DFT results

Hf2NaN3 (Immm) by r²SCAN → volume 12 Å³/atom
ZnSO4 (I-42m) by r²SCAN+rVV10 → ΔHf -1.6 eV/atom [experimental value: ZnSO4 (Pnma): formation enthalpy = -980.14 kJ/mol (298 K)]
AcPdBi (F-43m) by r²SCAN+rVV10 → bulk modulus B0 72 GPa
BiCrO3 (Cmcm) by r²SCAN+U → calculated density 8.63 g/cc, E_compound − E_competing phases 70 meV per atom [experimental value: BiCrO3 (perovskite, C2/c): density = 8.715 g/cm³ (from unit-cell volume)]
Zr2Cr3Ni (P63/mmc), no spin by r²SCAN+rVV10 → calculated density 7.58 g/cc, E_coh 4.62 eV/atom, DOS at EF 0.957 per eV per atom
InAg2KSb2 (P21/m) by GGA-PBE → magnetic moment per atom 0.0 μB per atom
V2NaO4 (Pnma) by r²SCAN+U → volume 10 Å³/atom [experimental value: V2NaO4 (C2/c): volume = 11.58 Å³/atom (293 K, diffraction)]
LuCo3Be2 (P6/mmm) by GGA-PBE → maximum local moment m_max 0.86 μ_B, magnetization 0.36 T, modulus of the electron spin polarization P(EF) 69 %, energy gain of the FM state over the most stable alternative spin configuration 9 meV per magnetic atom
WCoBaO6 (P312) by r²SCAN+U → ΔHf -2.1 eV/atom
Ca2Ni3Si6 (Cmmm) by r²SCAN → ΔHf -0.6 eV/atom
Al2BAs3 (Cc) by HSEsol → computed band gap 1.4 eV
LuLaF6 (P21/m), spin-unpolarized by r²SCAN → ΔHf -4.4 eV/atom
HfNiIr2 (P4/mmm) by r²SCAN → shear modulus 139 GPa, elastic modulus (E) 354 GPa
N2TeS3 (Pnma) by r²SCAN+D4 → magnetic moment per atom 0.0 μB per atom
Ge2O3Cl2 (R-3) by r²SCAN+D4 → E_compound − E_competing phases 146 meV per atom
CuScS2 (R3m) by r²SCAN → calculated density 3.62 g/cc, E_compound − E_competing phases 56 meV per atom, E_coh 4.89 eV/atom
C3PN3 (R3c) by r²SCAN+D4 → ΔHf 0.7 eV/atom
MoGaO3 (P-1) by r²SCAN → ΔHf -1.9 eV/atom
Y2Li3As2P (P-3m1) by r²SCAN+rVV10 → ΔHf -1.2 eV/atom
Tl3Li2NaF12 (P3) by r²SCAN → computed band gap 3.0 eV
BeEuF4 (I41/amd) by r²SCAN (remark: the magnetic order is undecided) → magnetic moment per atom 1.2 μB per atom
Nb7C8 (Fm-3m) by r²SCAN → center of gravity of the occupied Nb d-projected DOS -4.37 eV
MnSrGe (P4/nmm), spin-unpolarized by r²SCAN → volume 24 Å³/atom [experimental value: MnSrGe (P4/nmm): volume = 24.26 Å³/atom (diffraction)]
RuFeF6 (R-3) by r²SCAN+rVV10 → energy gain of the FM state over the most stable alternative spin configuration -10 meV per magnetic atom